Computed values

| Formula | Symmetry | System | Functional | Remark | Result | measured |
|---|---|---|---|---|---|---|
| PtAu3 | #12 | -1.2% biaxial strain in the (001) plane | EAM (force field) | - | E_strain 1.934 meV atom⁻¹; direction-averaged in-plane stress σ_ip (positive for tension) -1.631 GPa | - |
| InGaS2 | P21/m | - | LDA | - | V/N 25.2 Å³/atom | - |
| Mg2PdO4 | Cmmm | - | r2SCAN | without LO-TO splitting | highest optical phonon frequency at Γ 608 cm^-1 | - |
| HfCuGa2 | #123 | - | r2SCAN | - | in-plane ρ_0 × λ (⊥ c) 16.38 10⁻¹⁶ Ω m²; ρλ product along [001] 11.30 10⁻¹⁶ Ω m² | - |
| Rb2HfF4Cl2 | #12 | - | PBEsol | - | compression modulus 16 GPa | - |
| Nb10CoRh | C2/m | +1.5% biaxial strain in the (100) plane | r2SCAN | - | frequency of the lowest Γ-point optical mode (negative values denote imaginary frequencies) -64.30 cm^-1 | - |
| Mg2Hf4CN | P-3m1 | - | r2SCAN | - | bulk resistivity at room temperature 23.1 μΩ cm | - |
| ZnGaSbS | #8 | - | r2SCAN+D3(BJ)-ATM | - | calculated energy band gap 0.24 eV | - |
| V3ZnCu | #107 | - | r2SCAN | - | e-ph resistivity at room temperature (I ∥ ab) 41.60 μΩ cm; ρ_ph(300 K) along c 80.27 μΩ cm; λ 0.534; mean free path l_e of conduction electrons at room temperature 2.846 nm | - |
| Cs2Rb2OAt2 | #139 | - | PBEsol | - | ΔH_f -1.34 eV per atom | - |
| Na2CuAsTe4 | #121 | - | WC | - | ΔH_f -0.17 eV per atom | - |
| Cs2Na2HgP2 | #166 | - | BLYP+D3(BJ) | - | V/N 34.4 Å³/atom | - |
| Ta2WRu | #225 | - | r2SCAN | - | a-axis lattice constant 6.379 Å; ρ_calc 16.55 g cm⁻³; average nearest-neighbor distance 2.762 Å | - |
| palladium tetrafluoride | #43 | - | PET-MAD-S 1.6 (machine-learned potential) | doubtful | V/N 12.7 Å³/atom | volume 12.57 Å³/atom (diffraction) |
| tetragonal tungsten(VI) oxide | #129 | -3.6% biaxial strain in the (100) plane | AM05 | doubtful: the cell's symmetry or starting geometry may have kept it from a lower structure | maximum zone-centre vibrational frequency of the computational cell 1058 cm^-1; E_strain 47.94 meV atom⁻¹; direction-averaged in-plane stress σ_ip (positive for tension) -5.213 GPa | - |
| Ge3Si2C | #119 | +1% biaxial strain in the (001) plane | PET-MAD-S 1.6 (machine-learned potential) | - | E_strain 1.881 meV atom⁻¹; direction-averaged in-plane stress σ_ip (positive for tension) 1.656 GPa | - |